We ran optB88-vdW on marcasite-type nickel diselenide and found that its cell volume per atom is 18.3 Å^3/atom. In the lab, NiSe2 (Pa-3) shows a volume of 17.65 Å³/atom (diffraction).
We ran MACE-MPA-0 (machine-learned potential) on Al2Ni4SnY [R-3m, No. 166] and found that its cell volume per atom is 15.8 Å^3/atom.
We ran PET-OMat-S (machine-learned potential) on S4Zr5 [I4/m, No. 87] (at a pressure of 5 GPa) and found that its cell volume per atom is 19.4 Å^3/atom.
When AlCrMo4N2 [P-6m2, No. 187] is calculated with r2SCAN, the cell volume per atom is 12.5 Å^3/atom.
When Ru8W [I4/mmm, No. 139] is calculated with r2SCAN+rVV10, the cell volume per atom is 13.7 Å^3/atom.
When BaZnO2 (barium zinc oxide) [P3_121, No. 152] (-0.8% equibiaxial strain in (10-10)) is calculated with HSE06, the cell volume per atom is 16.7 Å^3/atom. Measurements on unstrained BaZnO2 (P3121) find a volume of 17.00 Å³/atom (diffraction).
When BaHgAsF [P4/nmm] (at 1.5 GPa) is calculated with r2SCAN, the cell volume per atom is 22.7 Å^3/atom.
We ran LDA on AgBiCu [I4/mmm, No. 139] (ε_[100] = -2.4%, uniaxial) and found that its cell volume per atom is 19.0 Å^3/atom.
We ran PET-OMat-S (machine-learned potential) on GeO4Ti [P-4m2, No. 115] and found that its cell volume per atom is 10.3 Å^3/atom.
When SrCaMg4O6 [C2/m] is calculated with HSE06, the cell volume per atom is 11.8 Å^3/atom.
We ran r2SCAN on IrNi4W [F-43m, No. 216] (-1% equibiaxial strain in (001)) and found that its cell volume per atom is 11.5 Å^3/atom.
When C16H10ZnN4O2 [P-1, No. 2] (at a pressure of 1 GPa) is calculated with HSE06+D3(BJ) (remark: doubtful: the cell isn't fully relaxed), the cell volume per atom is 9.3 Å^3/atom.
When CaLa3Rh2Si2 [P1, No. 1] is calculated with SevenNet-l3i5 (machine-learned potential), the cell volume per atom is 25.0 Å^3/atom.
We ran r2SCAN+D3(BJ) on CH5NO2 [Pc] (at 2 GPa) and found that its cell volume per atom is 7.7 Å^3/atom.
We ran PBEsol on Br2Li5N [Immm, No. 71] (+3% equibiaxial strain in (001)) and found that its cell volume per atom is 17.6 Å^3/atom.
We ran GAM on Ge4Li3Ni8Zn [I4/mmm, No. 139] (remark: doubtful: it relaxed to a cell whose proportions differ from the given one's by over 8%) and found that its cell volume per atom is 11.9 Å^3/atom.